Computed values

Crystal  Space group  measured  Method  V/N [Å³ per atom]
trigonal Bi4As2Se3  P-3m1  -  r2SCAN meta-GGA  29.7
pyrite-type MgTe2  Pa-3  volume = 28.89 Å³/atom (diffraction)  r2SCAN0  29.2
Na3VO4  I-42m  -  r2SCAN meta-GGA  14.6
monoclinic W10O29  P2/m  volume = 13.67 Å³/atom (diffraction)  r2SCAN+U  13.8
monoclinic ordered BeGeSb0.5P1.5  C2  -  r2SCAN+rVV10  19.1
cubic Rh4Zn3Sb  Im-3m  -  r2SCAN meta-GGA  14.2
Sn3S4  C2/m  -  r2SCAN+rVV10  24.2
TaVB3  Cmcm  -  r2SCAN meta-GGA  9.1